Computed values

UAuSb2 [P4/nmm, No. 129], +3% (001) biaxial strain, out-of-plane dimension fixed
functional: r2SCAN+SOC
net magnetization: 0.0 μ_B/atom
observed: unstrained UAuSb2 (P4/nmm): saturation moment per atom = 0.2 μB (1.9 K, spontaneous magnetization)

SrBiCuS2Se [Cmcm, No. 63]
functional: WC
remark: doubtful
hole effective mass mh* harmonically averaged over directions: 2.229 m_e